Computed values

K2CrOCl5 [Cm] by SCAN → maximum site-projected spin moment 1.270 Bohr magnetons
tetragonal silver chromium bismuth fluoride AgCr2BiF8 [No. 97] by PBEsol+U → maximum site-projected spin moment 3.784 Bohr magnetons
Ba2CoO3 [Immm] by DFT-r2SCAN (remark: doubtful) → maximum site-projected spin moment 1.458 Bohr magnetons
α-oxygen (O), at 3 GPa by r2SCAN+D3(BJ)+SOC → maximum site-projected spin moment 0.830 Bohr magnetons, largest orbital moment magnitude on any atom 0.001 Bohr magnetons
trigonal BaCoAsO6 [No. 149] by DFT-HSE06 → maximum site-projected spin moment 1.655 Bohr magnetons
LaMnBiO6 [P312] by r2SCAN+rVV10 (remark: not the ground state) → maximum site-projected spin moment 2.614 Bohr magnetons
monoclinic CaFeOS [No. 4], +2.4% (100) biaxial strain, out-of-plane dimension fixed by HISS → maximum site-projected spin moment 3.398 Bohr magnetons, energy relative to the unstrained structure 11.04 meV per atom, mean in-plane normal stress in the tension-positive convention 3.939 GPa
tetragonal La2Cr2O3S2 [No. 139] by PBEsol+U (remark: not the ground state) → maximum site-projected spin moment 3.767 Bohr magnetons
rhombohedral zinc lanthanum vanadium oxide ZnLa2VO6 [No. 148] by DFT-HSE06 → maximum site-projected spin moment 0.835 Bohr magnetons
orthorhombic gadolinium molybdenum nitride GdMoN3 [No. 63] by PBEsol+SOC → maximum site-projected spin moment 6.717 Bohr magnetons, largest orbital moment magnitude on any atom 0.020 Bohr magnetons
CoB2O4 [C2/c] by DFT-PBEsol (remark: not the ground state) → maximum site-projected spin moment 2.563 Bohr magnetons
trigonal VMo3S2Se6 [No. 156] by r2SCAN+rVV10 → maximum site-projected spin moment 1.082 Bohr magnetons
stannite Cu2MnSnS4 [No. 121], +1.5% (110) biaxial strain by r2SCAN+rVV10 → maximum site-projected spin moment 4.303 Bohr magnetons, energy relative to the unstrained structure 3.500 meV per atom, mean in-plane normal stress in the tension-positive convention 1.858 GPa [measured: Cu2MnSnS4 (I-42m): ordered moment = 4.28 μB (for Mn, at 2 K, by neutron diffraction, on a single crystal)]
Ti2CoSi [F-43m], on the lattice of Ti2CoGa by DFT-HSE06 (remark: doubtful) → maximum site-projected spin moment 1.751 Bohr magnetons
cubic Ni4SnSiO8 [No. 216], at 8 GPa by DD-r2SCANH → maximum site-projected spin moment 1.705 Bohr magnetons
VSnS2Te2 [P3m1] by HISS → maximum site-projected spin moment 1.978 Bohr magnetons
monoclinic strontium manganese lead telluride Sr2MnPbTe4 [No. 10] by DFT-r2SCAN → maximum site-projected spin moment 4.698 Bohr magnetons
spinel Ni2GeO4, -1% (001) biaxial strain by optB86b-vdW → maximum site-projected spin moment 1.549 Bohr magnetons [measured: unstrained Ni2GeO4 (spinel, Fd-3m): ordered moment = 2.2 μB (for Ni, neutron diffraction)]
cubic intermetallic TiCu7 [No. 225], using the TiIr7 cell parameters by DFT-r2SCAN (remark: doubtful) → maximum site-projected spin moment 1.158 Bohr magnetons
Mn2CoAl [F-43m], +0.5% uniaxial strain along [001] by WC → maximum site-projected spin moment 3.342 Bohr magnetons
BaRuF6 [R-3m] by revTPSS → maximum site-projected spin moment 1.557 Bohr magnetons
orthorhombic CuGeO3 [Pmma] by HSE03 (remark: not the ground state) → maximum site-projected spin moment 0.772 Bohr magnetons
tetragonal Sr2MnO2Cl2 [No. 139] by r2SCAN+rVV10 → maximum site-projected spin moment 4.208 Bohr magnetons
MgMn2HgTe4 [Pm] by DFT-r2SCAN (remark: not the ground state) → maximum site-projected spin moment 4.589 Bohr magnetons
MnGa2S4 [I-4], +1.5% biaxial strain in the (001) plane by rVV10+U → maximum site-projected spin moment 4.527 Bohr magnetons
CaMnCr4Se8 [F-43m], -1% uniaxial strain along [111] by DFT-PBEsol → maximum site-projected spin moment 4.189 Bohr magnetons, energy relative to the unstrained structure 0.364 meV per atom, uniaxial stress σ (positive in tension) -0.519 GPa
rhombohedral sodium manganese hydride Na3MnH6 [No. 148] by TASK → maximum site-projected spin moment 3.698 Bohr magnetons
trigonal zirconium vanadium iodide ZrVI6 [No. 162], at 8 GPa by HSE06+D3(BJ) (remark: not the ground state) → maximum site-projected spin moment 2.493 Bohr magnetons
perovskite GdScO3, +3% axial strain in the [100] direction by LDA+U → maximum site-projected spin moment 6.863 Bohr magnetons
trigonal lead nickel fluoride Pb2NiF6 [No. 147] by DFT (LDA) → maximum site-projected spin moment 1.619 Bohr magnetons
LiFeF4 [I-4] by DFT-r2SCAN → maximum site-projected spin moment 3.977 Bohr magnetons
SrCuO6I [P312], +1.5% uniaxial strain along [1-100], other dimensions held by DFT-r2SCAN → maximum site-projected spin moment 1.010 Bohr magnetons